Computed values

Task: estimate the HSE06 result for HfPo (P63/mmc).
Answer: volume 25.5 Å^3/atom
In the lab, HfPo (P63/mmc) shows a volume of 23.95 Å³/atom (diffraction).

Task: estimate the PET-MAD-S 1.6 (machine-learned potential) result for gamma-zirconium monohydride ((001) biaxial strain, ε = +1.6%).
Answer: volume 13.4 Å^3/atom
In the lab, unstrained ZrH (P42/mmc) shows a volume of 13.01 Å³/atom (diffraction).

Task: estimate the HSE06+D3 result for GeBr3 (R-3).
Answer: volume 38.7 Å^3/atom

Q: What does GGA-PBEsol give for Rb2LaYO4 (P2/m)?
A: The volume is 18.0 Å^3/atom.

Task: estimate the HSE06 result for Ni2CoCuSn4 (P-3m1).
Answer: volume 17.2 Å^3/atom

Q: What does GGA-PBEsol give for RuTe5 (Cmmm)?
A: The volume is 27.3 Å^3/atom.

Q: What does PET-OMat-S (machine-learned potential) give for Co5O8 (F-43m)?
A: The volume is 10.2 Å^3/atom.

Task: estimate the SevenNet-0 (machine-learned potential) result for V4CdO10 (Amm2).
Answer: volume 15.6 Å^3/atom